Computed values

formula  symmetry  system  method  remark  result  measured
CoAuSn8  C222  fixed PdAuSn8 cell  DFT-PBEsol  -  density of states within about 0.2 eV of the Fermi level 0.405 states/eV per atom  -
Bi2O3  P-3m1  at 4.5 gigapascals  revPBE  -  calculated band gap 1.2 eV  Bi2O3 (α, monoclinic, P21/c) at ambient pressure: band gap 2.8 eV
Al2PAs  P3m1  +2% biaxial strain in the (0001) plane  DFT (LDA)  -  lowest optical phonon at the zone centre (negative if imaginary) 50.21 cm⁻¹; mean electronic relative permittivity 8.997; long-wavelength refractive index (mean over directions) 2.999  -
AlB5As6  Amm2  at 0.5 gigapascals  PBE+D3(BJ)  -  volume 18 Å³/atom  -
LaScBr4Cl2  Pm  uniaxial strain ε = +0.75% along [001]  DFT (r2SCAN)  -  longest distance from La to its first shell of neighbours 3.575 Å; mean transverse strain -0.189 %  -
wurtzite BN  -  -  DFT (r2SCAN)  -  volume 6 Å³/atom  BN (F-43m): volume 5.91 Å³/atom (diffraction)
rock-salt SiC  -  -  r²SCAN+D3(BJ)  -  density of states within about 0.2 eV of the Fermi level 0.101 states/eV per atom; energy relative to the Pmma structure 280.8 meV/atom  -
MnSbSe2I  C2/m  biaxially strained by +4.5% in the (001) plane  DFT-PBE  -  volume 30 Å³/atom  unstrained MnSbSe2I (C2/m): volume 27.15 Å³/atom (153 K, diffraction)
CdMnSSe  Cm  -  DFT (LDA)  -  magnetic moment 0.0 μB/atom  -
TaVNb2S8  -  sheet  DFT-PBE  -  work function 5.4 eV  -
ordered Cd0.5Hg0.5Se  P-4m2  biaxially strained by -1% in the (001) plane  hybrid DFT (HSE06)  -  calculated smallest direct gap 0.552 eV  -
Ta4MoS8  P-3m1  -  MACE-MPA-0 (machine-learned potential)  doubtful: it includes the strain energy of another functional's geometry  formation energy -0.9 eV/atom  -
MnFePtNi  P4mm  biaxially strained by -1.6% in the (110) plane  DFT-PBEsol  -  volume 12 Å³/atom  -
PbTiO3  Amm2  -  DFT (LDA)  -  formation energy -2.6 eV/atom  PbTiO3 (tetragonal, P4mm): formation enthalpy -1145.2 kJ/mol, or -2.3738 eV/atom (298 K)
Ta4VCN4  Cm  uniaxial strain ε = -1.5% along [001]  DFT-PBE  -  volume 11 Å³/atom  -
TiGeSi  F222  uniaxial strain ε = -3% along [100]  DFT-PBE  -  calculated band gap 0.0 eV  -
NbP  P63/mmc  -  DFT-PBEsol  -  bulk modulus 199 GPa  NbP (I41md): bulk modulus 207 GPa (synchrotron XRD in a diamond anvil cell)
CoPt  P63/mmc  alternating spin-up and spin-down (10-10) planes  WC  doubtful: it includes the strain energy of another functional's geometry  energy relative to the ferromagnetic start 235.0 meV per Co atom  -
ordered Ge0.5Si1.5C3  R3m  at 0.5 gigapascals  rev-vdW-DF2  -  volume 10 Å³/atom  -
Si3CO8  C2  -  PBE+D3  -  hole mass (harmonic mean over directions) 2.170 m_e  -
ordered W0.5Mo0.5S2  -  2D sheet, uniaxial strain ε_xx = +2%, x ∥ shortest lattice vector  GFN1-xTB (tight binding)  -  energy relative to the unstrained cell 3.443 meV/atom; uniaxial stress, positive in tension 1.770 N/m  -
FeMnPdNi  Pmmm  fixed FePtPdNi cell  PW91  -  magnetic moment 1.9 μB/atom  -
Ta2MoSi6  I4/mmm  -  DFT (LDA)  doubtful: it includes the strain energy of another functional's geometry  formation energy -0.5 eV/atom  -
beta-Si3N4  P63/m  +3.6% uniaxial strain along [11-20]  DFT-PBEsol  -  volume 11 Å³/atom  unstrained Si3N4 (P63/m): volume 10.40 Å³/atom (295 K, diffraction)